Formula & Symmetry & Case & Theory & Remark & Result & experiment \\
\hline
Bi12GeO20 & I23 & - & DFT (r2SCAN) & - & shear modulus 33 GPa; Young's modulus 84 GPa & shear modulus 34.95 GPa (cubic, single crystal, 295 K, Hill average of single-crystal constants, adiabatic, resonance), Young's modulus 82 GPa \\
tetragonal CuIn$_2$AsS$_2$ & #119 & zinc interstitial (Zn$_\text{i}$) & a hydrogen-like model (on r2SCAN's band mass) & a hydrogen-like estimate & defect's donor level, below the conduction-band bottom 0.01 eV; defect's deepest level, from the nearer band edge 0.03 eV & - \\
tetragonal Ca$_4$YTe$_5$ & #139 & species: Te & r2SCAN+rVV10 & - & mean energy to give off all its Te as a solid 3.71 eV per Te atom; mass that it can give off as Te 71.9 % & - \\
pyrochlore Y$_2$Ti$_2$O$_7$ & #227 & - & an optimally tuned hybrid (PBE-based, with a spin-orbit correction) & - & theoretical excess of the least direct gap over the band gap, by the optimally tuned hybrid 0.00 eV & - \\
tetragonal K$_4$IrO$_5$ & #79 & - & DFT (r2SCAN) & - & bulk modulus 30 GPa & - \\
cubic ZrP & #225 & - & a learned potential, on a structure that the potential relaxed and DFT didn't & - & volume by a learned potential, on a structure that it relaxed and DFT didn't 18.08 Å³ per atom; formation energy by a learned potential, on a structure that it relaxed and DFT didn't -1.490 eV per atom; energy above rivals by a learned potential, on a structure that it relaxed and DFT didn't 37 meV per atom & volume 18.30 Å³/atom (diffraction) \\
trigonal Ge$_2$As$_2$Te$_5$ & #164 & - & r2SCAN+rVV10 & with spin-orbit coupling & energy above competing phases 34 meV/atom & - \\
monoclinic MnGa$_7$Al$_{24}$N$_{32}$ & #8 & - & r2SCANh & the magnetic order is undecided & largest atomic moment 3.23 μB; magnetisation 0.07 T & - \\